| Compound | Symmetry | Case | Theory | Remark | Result | expt. |
|---|---|---|---|---|---|---|
| Zn₄PSeSCl | No. 7 | - | derived from HSE06, and from the study of doping limits (r2SCAN, against HSE06's band edges) | - | span between the two doping limits 0.52 eV | - |
| Au2SiTe3 | Cmc21 | - | HSE06 | - | calculated band gap 2.0 eV | - |
| Ti₂AgC | No. 164 | (0001)-oriented surface | r2SCAN | - | adsorption energy of whole H2O in r2SCAN -0.28 eV | - |
| LiGdAg₈Cd₂Sn₄Se₈S₈ | No. 5 | - | r2SCAN+rVV10 | - | formation energy -0.5 eV per atom | - |
| ZnAlSbTe | No. 160 | - | HSE06+D3 | - | formation energy -0.3 eV per atom | - |
| Bi₂ZrO₄Se | No. 123 | - | r2SCAN | - | net magnetic moment 0.0 μB per atom | - |
| SnGe6Si | P-42m | - | r2SCAN+rVV10 | - | shear modulus 50 GPa; Young's modulus 122 GPa | - |
| SrSc2Zr2Sb2S | I4/mmm | - | r2SCAN | - | surface energy of the lowest termination of the easiest face 0.50 J/m²; work function of the lowest termination of the easiest face 1.33 eV | - |
| Ta₃Au₄ | No. 139 | (001)-oriented surface | r2SCAN | - | surface energy 1.2 J/m² | - |
| Ca₂ZnN₂ | No. 139 | - | r2SCAN+rVV10 | - | formation energy -0.9 eV per atom | formation enthalpy -379 kJ/mol (298 K, calorimetry) |
| Y3BiO7 | P-1 | neutral O vacancy | r2SCAN | - | change of the net moment by a vacancy 0.00 μB | - |
| AlSi₄C₄N | No. 31 | - | r2SCAN | - | shear modulus 185 GPa; Young's modulus 435 GPa | - |
| Cu₃PTe₄ | No. 121 | - | r2SCAN+rVV10 | - | bulk modulus 62 GPa | - |
| Li₂SnTeO₆ | No. 146 | - | r2SCAN+rVV10 | - | calculated band gap 2.8 eV | Li2SnTeO6 (Pnn2): band gap 4.0 eV |
| CsIn3Br6 | Pnnm | (010) surface | r2SCAN+rVV10 | - | surface energy 0.1 J/m² | - |
| Hf2N2Te | Immm | - | r2SCAN | - | density 8.90 g/cm³; cohesive energy 6.56 eV/atom | - |
| Tc4CoIr3 | Amm2 | - | r2SCAN | - | density 15.58 g/cm³; cohesive energy 6.61 eV/atom; states at Fermi level 0.621 per eV per atom | - |
| CsAlSe₂ | No. 15 | (130)-oriented surface | r2SCAN | - | surface energy 0.2 J/m² | - |
| Ni₆IrZn₃Ga₂ | No. 47 | (311)-oriented surface | r2SCAN | on (311), C next to Ir, H to Ir and Ni | energy of CH4's fragments side by side in r2SCAN -0.21 eV | - |
| LiHg₂InS₄ | No. 31 | - | r2SCAN+rVV10 | - | binding energy of a hydrogen-like donor 16.7 meV; orbital radius of a hydrogen-like donor 34.5 Å; static permittivity that screens a point charge 12.5 | - |
| low-pressure magnesium boron nitride | - | - | DD-RSH-CAM | - | calculated excess of the least direct gap over the band gap by DD-RSH-CAM 0.00 eV | - |
| La₃₁SnO₃₂Se₈S₁₆ | No. 25 | - | HSE06 | - | calculated band gap 1.4 eV | - |
| Zn₃P₂S₈ | No. 118 | (212)-oriented surface | r2SCAN | perhaps lowered by a distortion | surface energy 0.4 J/m² | - |
| La₈Ta₇PO₃₂ | No. 1 | - | r2SCANh | - | formation energy -3.4 eV per atom | - |